First-principles data

Q: What does r²SCAN give for BiMnO₃ [No. 161]?
A: The average volume per atom is 12.3 Å^3/atom.

Task: estimate the optB86b-vdW result for LuTiO₃Br [No. 12].
Answer: average volume per atom 15.2 Å^3/atom

Q: What does r²SCAN give for Ba2ThPoO6 [R-3]?
A: The average volume per atom is 17.7 Å^3/atom.

Q: What does r²SCAN give for RbNbB2O6 [Pmn21]?
A: The average volume per atom is 14.1 Å^3/atom.
As measured, RbNbB2O6 (Pc) has a volume of 13.71 Å³/atom (diffraction).

Task: estimate the r2SCAN+rVV10 result for AgAlS2 [P-4m2].
Answer: average volume per atom 20.9 Å^3/atom
Experiment gives AgAlS2 (P3m1) a volume of 18.14 Å³/atom (diffraction).

Task: estimate the r²SCAN result for Sr₂RhTl₇ [No. 99].
Answer: average volume per atom 29.9 Å^3/atom

Q: What does r²SCAN give for KCdAs3O6 [P3c1]?
A: The average volume per atom is 17.4 Å^3/atom.

Q: What does r2SCAN+rVV10 give for RbIF₂ [No. 12]?
A: The average volume per atom is 25.0 Å^3/atom.

Task: estimate the r2SCAN+rVV10 result for Sr5As3 [P63/mcm].
Answer: average volume per atom 31.3 Å^3/atom

Task: estimate the rev-vdW-DF2 result for NaSnN [No. 186].
Answer: average volume per atom 17.8 Å^3/atom
In experiments on it, the volume is 17.44 Å³/atom (220 K, diffraction).

Task: estimate the r²SCAN result for LiCo₂Ru₂P₁₂ [No. 12].
Answer: average volume per atom 14.4 Å^3/atom

Task: estimate the r²SCAN result for LaRuSi [No. 129].
Answer: average volume per atom 21.6 Å^3/atom
Measurements on LaRuSi (P4/nmm) find a volume of 20.92 Å³/atom (diffraction).

Task: estimate the r²SCAN result for Pd5Pb8 [Pm-3m].
Answer: average volume per atom 24.2 Å^3/atom

Task: estimate the HSE06 result for LuAgSe₂ [No. 166].
Answer: average volume per atom 23.6 Å^3/atom

Task: estimate the r²SCAN result for CePtN [No. 63].
Answer: average volume per atom 17.6 Å^3/atom

Task: estimate the r²SCAN result for VSiAs [No. 107].
Answer: average volume per atom 13.6 Å^3/atom

Q: What does r2SCAN+U give for Li₂FeTcO₆ [No. 146]?
A: The average volume per atom is 9.8 Å^3/atom.

Task: estimate the r²SCAN result for GdFeO3-type NaPaO₃.
Answer: average volume per atom 14.5 Å^3/atom

Q: What does r2SCAN+rVV10 give for Na3ScF6 [P21/c]?
A: The average volume per atom is 12.7 Å^3/atom.
In experiments on it, the volume is 13.20 Å³/atom (diffraction).

Task: estimate the r2SCAN+rVV10 result for CsNi₂As₂ [No. 139].
Answer: average volume per atom 22.3 Å^3/atom

Task: estimate the r²SCAN result for PdGa2 [Fm-3m].
Answer: average volume per atom 17.3 Å^3/atom

Task: estimate the r²SCAN result for Li3Cu2P2 [R-3m].
Answer: average volume per atom 14.4 Å^3/atom

Task: estimate the r2SCAN+rVV10 result for BaPb₂P₂ [No. 164].
Answer: average volume per atom 30.7 Å^3/atom

Q: What does r²SCAN give for B11 ZrAg [P4/nmm]?
A: The average volume per atom is 20.0 Å^3/atom.
Experiment gives ZrAg (P4/nmm) a volume of 19.85 Å³/atom (diffraction).